compound & space group & system & theory & remark & volume [Å³/atom] & lab value \\
\hline
ScAlGa$_6$O$_{12}$ & P1 & +0.75% (001) biaxial strain & DFT-PBE & - & 11.2 & - \\
gold & - & - & DFT-PBE & - & 18.2 & volume = 16.88 Å³/atom (293 K, diffraction) \\
LiSbO2 & P4mm & - & MACE-MPA-0+D3(BJ) (machine-learned potential) & doubtful: it relaxed to a cell whose proportions differ from the given one's by over 8% & 15.1 & - \\
alpha-cristobalite SiO2 & P41212 & - & BKS (force field) & - & 13.2 & volume = 14.35 Å³/atom (diffraction) \\
NbMn2Al & Fm-3m & +1% biaxial strain in the (001) plane & DFT-PBE & - & 13.6 & - \\
W$_2$Mo$_2$Se$_7$Te & Cm & -0.75% (100) biaxial strain & rVV10 & - & 21.8 & - \\
CdI2-type platinum diselenide & - & -3% (0001) biaxial strain & optB88-vdW & doubtful: it relaxed to a cell whose proportions differ from the given one's by over 8% & 22.3 & unstrained PtSe2 (P-3m1): volume = 20.18 Å³/atom (diffraction) \\
MnFePd$_6$ & Fm$\bar{3}$m & - & DFT-PBE & - & 14.9 & - \\
colquiriite-type LiCaVF$_6$ & - & - & LDA+U & - & 11.8 & - \\
lanthanum yttrium oxide & P3m1 & +1.2% uniaxial deformation along [1$\bar{1}$00] & DFT (LDA) & - & 14.4 & - \\
Fe$_3$GaB & Pm$\bar{3}$m & ferromagnetic configuration & DFT-PBEsol & - & 10.8 & - \\
Cd$_5$Se$_4$Te & I$\bar{4}$m2 & - & DFT-PBE & - & 31.0 & - \\
In$_2$Cu & Fm$\bar{3}$m & - & DFT-PBEsol & - & 20.5 & - \\
RuCoNiSi$_6$ & P3m1 & +2% uniaxial deformation along [1$\bar{1}$00] & SevenNet-l3i5 (machine-learned potential) & - & 13.7 & - \\
Sr2ZrSnO6 & Amm2 & at 2 GPa & DFT-PBEsol & - & 13.6 & - \\
V4Co11Si5 & R-3m & - & DFT-PBE & - & 11.3 & - \\
HfSnSi$_2$O$_8$ & Immm & - & MACE-MPA-0 (machine-learned potential) & - & 10.2 & - \\
SnWO$_5$ & Pmn2$_1$ & - & SevenNet-l3i5 (machine-learned potential) & - & 14.6 & - \\
HfPdSe$_2$Te$_2$ & Pm & - & PBE+D3(BJ) & - & 23.9 & - \\
Ga$_2$AsSb & R3m & +4.5% uniaxial deformation along [0001] & CHGNet 0.3.0 (machine-learned potential) & - & 26.9 & - \\
WZrSSe$_3$ & P3m1 & - & GFN1-xTB (tight binding) & doubtful: it relaxed to a cell whose proportions differ from the given one's by over 8% & 20.5 & - \\
WMoO$_6$ & Pmc2$_1$ & - & rev-vdW-DF2 & - & 12.7 & - \\
MgZn$_2$O$_3$ & P6$_3$mc & - & rigid-ion Morse (force field) & - & 11.8 & - \\
Li$_2$MgMn$_3$O$_8$ & R$\bar{3}$m & - & PET-OMat-S (machine-learned potential) & - & 10.3 & - \\
Zr$_5$CuPb$_3$ & P6$_3$/mcm & +1% (0001) biaxial strain & MACE-MPA-0 (machine-learned potential) & - & 22.6 & - \\
PtTi & P4/mmm & - & DFT-PBE & - & 15.9 & PtTi (Pm-3m): volume = 16.26 Å³/atom (diffraction) \\
NbSiC$_2$ & Pm & +1.2% (001) biaxial strain & PET-OMAD-S (machine-learned potential) & - & 12.0 & - \\
BaSrRu$_2$O$_6$ & Imm2 & external pressure of 10 GPa & DFT-PBEsol & - & 11.7 & - \\
SnSi$_3$CGe$_3$ & Cm & -1.5% uniaxial deformation along [010] & DFT-PBE & - & 20.0 & - \\
Ti2TaAl3 & Pmmm & +1% biaxial strain in the (100) plane & DFT-PBEsol & - & 16.2 & - \\
Ba$_3$HfTi$_2$O$_9$ & P4mm & -3.6% (001) biaxial strain & SevenNet-l3i5+D3(BJ) (machine-learned potential) & - & 13.3 & - \\
WSnS$_3$Se & P3m1 & - & DFT (LDA) & - & 19.6 & - \\